First-principles data

crystal & symmetry & system & method & remark & result & experimental value \\
\hline
Co7Sn & Fm-3m & - & OFR2 & - & spin polarisation in the vicinity of the Fermi level -65.47 %; maximum local spin moment 1.792 Bohr magnetons & - \\
PaAsSe & P4/nmm & - & mBEEF & doubtful & spin polarisation in the vicinity of the Fermi level 76.10 % & - \\
YReCo4 & F-43m & - & DFT (PBEsol) & - & spin polarisation in the vicinity of the Fermi level -5.26 % & - \\
MnWC2 & P63/mmc & constrained to the MnWN2 lattice & DFT (PBEsol) & doubtful & spin polarisation in the vicinity of the Fermi level 15.82 %; maximum local spin moment 0.413 Bohr magnetons & - \\
Ce2AgAuSi2 & P3m1 & uniaxial strain ∥ [1-100]: -4.5%, transverse dimensions constant & DFT (PBEsol) & - & spin polarisation in the vicinity of the Fermi level 63.24 %; maximum local spin moment 0.657 Bohr magnetons; stress along the uniaxial loading direction (positive for tension) -9.667 GPa & - \\
Ti5Al3 & I4/mcm & - & GAM & - & spin polarisation in the vicinity of the Fermi level -3.46 %; maximum local spin moment 0.311 Bohr magnetons & - \\
Cs2KVI6 & Fm-3m & - & MS2 & - & spin polarisation in the vicinity of the Fermi level 96.39 %; maximum local spin moment 1.991 Bohr magnetons & - \\
NaEuAg2Cu2Ge4 & C222 & - & r2SCAN meta-GGA & doubtful & spin polarisation in the vicinity of the Fermi level 31.47 % & - \\
Mo3Fe & Pm-3n & - & AM05 & doubtful & spin polarisation in the vicinity of the Fermi level 15.69 % & - \\
Co3RuNi4Si4 & Cm & - & DFT (PBEsol) & - & spin polarisation in the vicinity of the Fermi level -7.23 %; maximum local spin moment 0.240 Bohr magnetons; relative energy vs. Pm ordering 2.639 meV per atom & - \\
BaMoF6 & R-3 & strained +3.38% in shear between [11-20] and [0001] & MS-B86bl & - & spin polarisation in the vicinity of the Fermi level 100 %; maximum local spin moment 1.741 Bohr magnetons & - \\
Co6Li2CdSi3 & Cmmm & constrained to the Co6Zn2CdSi3 lattice & HISS & - & spin polarisation in the vicinity of the Fermi level -1.61 %; maximum local spin moment 1.403 Bohr magnetons & - \\
CrFe3S4 & P-43m & - & DFT (PBEsol) & - & spin polarisation in the vicinity of the Fermi level -8.21 %; maximum local spin moment 0.561 Bohr magnetons & - \\
Ni2Cu3 & Immm & (100) in-plane biaxial strain of +2%, no out-of-plane cell relaxation & DFT (PBEsol) & doubtful & spin polarisation in the vicinity of the Fermi level -28.23 % & - \\
TiHf2VO8 & C222 & -1% (100) biaxial strain & r2SCAN meta-GGA & - & spin polarisation in the vicinity of the Fermi level 98.47 %; maximum local spin moment 0.875 Bohr magnetons; energy difference ΔE with respect to the unstrained lattice 0.551 meV per atom; average in-plane normal stress (+ tensile, − compressive) -1.279 GPa & - \\
La2Fe2O3S2 & I4/mmm & uniaxial strain ∥ [110]: +1.2% & r2SCAN meta-GGA & - & spin polarisation in the vicinity of the Fermi level -99.82 %; maximum local spin moment 3.547 Bohr magnetons; energy difference ΔE with respect to the unstrained lattice 1.116 meV per atom; stress along the uniaxial loading direction (positive for tension) 1.957 GPa & unstrained La2Fe2O3S2 (anti-Sr2MnO2Mn2Sb2 type, tetragonal, I4/mmm): ordered moment = 3.3 μB (for Fe, 1.8 K, neutron powder diffraction) \\
Zr2TaMn3 & P4/mmm & uniaxial strain ∥ [001]: +0.8% & optPBE-vdW & doubtful & spin polarisation in the vicinity of the Fermi level -37.14 %; energy difference ΔE with respect to the unstrained lattice -2.094 meV per atom; stress along the uniaxial loading direction (positive for tension) 2.058 GPa & - \\
Mo3CrN4 & R-3m & - & WC & - & spin polarisation in the vicinity of the Fermi level 25.40 % & - \\
NiTi & P31m & -2% uniaxial strain along [0001] & r2SCAN meta-GGA & - & spin polarisation in the vicinity of the Fermi level 22.59 %; maximum local spin moment 0.384 Bohr magnetons & - \\
NbNi7 & Fm-3m & - & DFT (PBEsol) & - & spin polarisation in the vicinity of the Fermi level -26.79 %; maximum local spin moment 0.394 Bohr magnetons & - \\
CdOsF6 & R-3 & - & DFT (PBEsol) & - & spin polarisation in the vicinity of the Fermi level -100 %; maximum local spin moment 0.985 Bohr magnetons & - \\
V3S2Se4 & P3m1 & constrained to the Mo3S2Se4 lattice & rev-vdW-DF2 & doubtful & spin polarisation in the vicinity of the Fermi level -18.52 % & - \\
CeYNi2Bi2 & P-4m2 & - & DFT (PBEsol) & - & spin polarisation in the vicinity of the Fermi level 77.53 %; maximum local spin moment 0.678 Bohr magnetons & - \\
MnFe6Ge & P-6m2 & uniaxial strain ∥ [11-20]: +1.2% & HSE06 hybrid DFT & - & spin polarisation in the vicinity of the Fermi level -32.55 %; maximum local spin moment 3.777 Bohr magnetons & - \\